DFT results

delafossite copper aluminum oxide (R-3m) by PBEsol → bulk modulus 184 GPa; vs experimental value: bulk modulus 200 GPa (high-pressure X-ray diffraction)
La₃LuS₄ (Pm-3m) by PET-OMat-S (machine-learned potential) → bulk modulus 80 GPa
fluorite-type strontium chloride (Fm-3m) by PBEsol → bulk modulus 38 GPa; vs experimental value: bulk modulus 36.81 GPa (fluorite, 298 K, adiabatic, from single-crystal constants, Brillouin scattering elastic constants)
zinc telluride (F-43m), pressure: 3 GPa by PBEsol → bulk modulus 64 GPa; vs experimental value: ZnTe (F-43m) at ambient pressure: bulk modulus 50 GPa
AlTi (P63/mmc) by EAM (force field) → bulk modulus 57 GPa; vs experimental value: AlTi (γ, P4/mmm): bulk modulus 110 GPa (298 K)
ZrSiC₂ (P3m1) by PBEsol → bulk modulus 165 GPa
Zr₂TaWN₂ (P4mm) by PET-OMat-S (machine-learned potential) → bulk modulus 136 GPa
TiCuAl2 (P-6m2) by r2SCAN → bulk modulus 120 GPa
CaMg₂P₂ (P-3m1) by PBEsol → bulk modulus 60 GPa
Rb4ICl3 (Pm-3m) by PET-OMAD-S (machine-learned potential) → bulk modulus 14 GPa
rock-salt CaSe (Fm-3m), +1.2% biaxial strain in the (001) plane by PBEsol → bulk modulus 48 GPa; vs experimental value: unstrained CaSe (Fm-3m): bulk modulus 52 GPa (298 K, isothermal)
nitratine (NaNO3) (R-3c) by PBEsol → bulk modulus 29 GPa; vs experimental value: bulk modulus 26.2 GPa
magnesium germanium nitride (R3m) by PBEsol → bulk modulus 138 GPa
Li (Fm-3m) by PBE → bulk modulus 14 GPa; vs experimental value: Li (Im-3m): bulk modulus 13.3 GPa (single crystal, from single-crystal elastic constants)
gallium(III) sulfide (R-3c) by PET-OMAD-S (machine-learned potential) → bulk modulus 91 GPa; vs experimental value: Ga2S3 (Cc): bulk modulus 49 GPa (powder, high-pressure X-ray diffraction data of Lai et al.)
rocksalt strontium sulfide (Fm-3m) by LDA → bulk modulus 58 GPa; vs experimental value: bulk modulus 58 GPa (powder)
TiHfCO (P4/mmm) by SevenNet-0 (machine-learned potential) → bulk modulus 238 GPa
ScNi (Pm-3m), pressure: 12 GPa by PET-OMAD-S (machine-learned potential) → bulk modulus 158 GPa
BAl2P2As (I-4m2) by PET-OMat-S+D3(BJ) (machine-learned potential) → bulk modulus 100 GPa
ZrNi2Ga (Fm-3m), on the lattice of TiNi2Ga by LDA → bulk modulus 297 GPa
TaVC (P3m1) by PET-MAD-S 1.6 (machine-learned potential) → bulk modulus 223 GPa
BaCO3 (R3m), +3% uniaxial strain along [0001] by PBEsol → bulk modulus 49 GPa; vs experimental value: unstrained BaCO3 (witherite, Pnma): bulk modulus 50 GPa (diamond-anvil direct volume measurement)
Ti₂VCN₂ (I4mm) by SevenNet-l3i5 (machine-learned potential) → bulk modulus 262 GPa
Li2AgIn (F-43m) by PBEsol → bulk modulus 51 GPa
ZnCu (R-3m) by PET-OMAD-S (machine-learned potential) → bulk modulus 123 GPa; vs experimental value: ZnCu (Pm-3m): bulk modulus 116 GPa
HfNbCN (P3m1) by SevenNet-l3i5 (machine-learned potential) → bulk modulus 295 GPa
TiNbMoRh (F-43m) by SevenNet-0 (machine-learned potential) → bulk modulus 208 GPa
CaF2-type nickel disilicide by PBEsol → bulk modulus 156 GPa
HfNbC₂ (P-3m1) by PBEsol → bulk modulus 256 GPa
tetragonal zinc fluoride by PBEsol → bulk modulus 113 GPa; vs experimental value: bulk modulus 105 GPa
griceite (lithium fluoride) by PBE → bulk modulus 67 GPa; vs experimental value: bulk modulus 67 GPa (rocksalt, adiabatic)
Mg2Si (Fm-3m), -1.6% biaxial strain in the (001) plane by PBEsol → bulk modulus 63 GPa; vs experimental value: unstrained Mg2Si (Fm-3m): bulk modulus 57 GPa